Simulation summary

compound & space group & functional & remark & ε$_{s}$ & measured \\
\hline
Mo$_{2}$FeBi$_{3}$O$_{12}$ & C2/c & RPBE & - & 44 & - \\
beryllonite (sodium beryllium phosphate) & - & r2SCAN0 & - & 6 & - \\
B1 BaS & - & r2SCAN0 & - & 12 & static permittivity 11.3 \\
bismuthinite (Bi2S3) & Pnma & revPBE & it relaxed far from the starting structure & 35 & static permittivity 100 (single crystal) \\
bunsenite (NiO) & - & BLYP & - & 29 & static permittivity 11.75 (298 K) \\
pyrite FeS2 & Pa-3 & r2SCAN+D4 & - & 19 & static permittivity 24.11 \\
ZnO & - & HSE06+D3 & - & 8 & static permittivity 8.2 (hexagonal) \\
CdCl2-type NiCl$_{2}$ & - & RPBE & it relaxed far from the starting structure & 6 & - \\
scheelite WCaO$_{4}$ & - & BLYP & - & 12 & static permittivity 10 (ceramic, microwave frequency) \\
wurtzite CdS & - & revPBE & - & 10 & static permittivity 9.4 (low frequency) \\
phenakite-type MoLi$_{2}$O$_{4}$ & - & PBE+D3 & - & 5 & static permittivity 5.61 (ceramic, microwave, cold sintered, 95.7% dense) \\
monoclinic AlNa$_{3}$F$_{6}$ & - & revPBE & - & 8 & static permittivity 8.13 (cryolite) \\
rutile MnF2 & P42/mnm & r2SCAN, with HSE06's ε∞ & - & 8 & - \\
MgO & - & HSE06+D3 & - & 9 & static permittivity 9.65 \\
TbPO$_{4}$ & I4$_{1}$/amd & revPBE+D3 & - & 9 & static permittivity 8.5 (ceramic, microwave frequency) \\
monoclinic SmPO$_{4}$ & - & revPBE+D3 & - & 12 & static permittivity 11.1 (ceramic, microwave frequency) \\
celestine (SrSO4) & Pnma & r2SCAN0 & - & 16 & static permittivity 11.5 \\
wurtzite ZnS & P63mc & PBE0 & - & 8 & ZnS (β, F-43m): static permittivity 8.3 \\
chalcopyrite SnZnP$_{2}$ & I$\bar{4}$2d & DFT-LDA & - & 15 & static permittivity 10 (chalcopyrite, 300 K) \\
rhombohedral B$_{4}$C & R$\bar{3}$m & r2SCAN+D3 & - & 9 & static permittivity 10 (rhombohedral) \\
ZnAl2O4 spinel & Fd-3m & PBE0 & - & 9 & static permittivity 8.5 (spinel, ceramic, at microwave frequency) \\
orthorhombic TaBiO$_{4}$ & - & HSEsol & - & 52 & TaBiO4 (phase not stated): static permittivity 43.5 (ceramic, at microwave frequency) \\
magnesite (MgCO$_{3}$) & - & r2SCAN+rVV10 & - & 6 & static permittivity 8.1 (298 K) \\
CdCl2-type CoCl$_{2}$ & - & GGA-PBEsol & - & 13 & - \\
YVO4 & I41/amd & r2SCAN+D3 & - & 11 & static permittivity 9.9 (polycrystal, microwave dielectric measurement) \\
spinel MoNa$_{2}$O$_{4}$ & - & r²SCAN & - & 6 & static permittivity 4.1 (ceramic, microwave, 13.394 GHz) \\
calcite CaCO3 & R-3c & HSEsol & - & 8 & static permittivity 8 (calcite) \\
LiF & Fm-3m & r2SCANh & - & 8 & static permittivity 9.27 (NaCl structure) \\
zinc-blende CuCl & - & revPBE+D3 & - & 7 & static permittivity 8.3 (cubic, -43m, clamped) \\
huanzalaite (WMgO$_{4}$) & - & revPBE & - & 15 & static permittivity 18 (298 K, eps22 component, 5-500 kHz) \\
MgTe2O5 & Pbcn & B3LYP & - & 14 & static permittivity 10.5 (ceramic, at 5.3 GHz) \\
SmNbO4 & C2/c & r2SCAN+D4 & - & 20 & static permittivity 18.8 (ceramic, microwave frequency (GHz)) \\